DFT results

Experiment gives GeO2 (rutile, P42/mnm) a band gap of 4.68 eV. At the HSE06@PBE level, beta-quartz GeO2 shows a calculated band gap Eg of 4.85 eV.

At the HSEsol level, ScZnAlO4 (space group No. 160) shows a calculated band gap Eg of 5.00 eV.

According to HSE06@PBE, a nanosheet of SnHfO3 (space group No. 148) (N = 2 layers) has a calculated band gap Eg of 3.45 eV.

In the lab, bulk Zr (P63/mmc) shows a band gap of 0 eV (a metal, no gap). According to PBEsol, the (10-10) surface of α-Zr (space group P63/mmc) (11.0 Å film) has a calculated band gap Eg of 0.00 eV.

Experimentally, bulk ZrSSe (alloy, P-3m1) has a band gap of 1.32 eV (optical absorption). At the rev-vdW-DF2 level, a nanosheet of ZrSSe (space group No. 156) (N = 2 layers) shows a calculated band gap Eg of 0.60 eV.

At the SCAN level, Ag4OF (space group P2/m) shows a calculated band gap Eg of 0.00 eV.

According to SCAN, PtCu2 (space group No. 11) has a calculated band gap Eg of 0.00 eV.

According to WC, a (10-10)-oriented NiAs-type VP surface (film thickness 5.3 Å) has a calculated band gap Eg of 0.00 eV.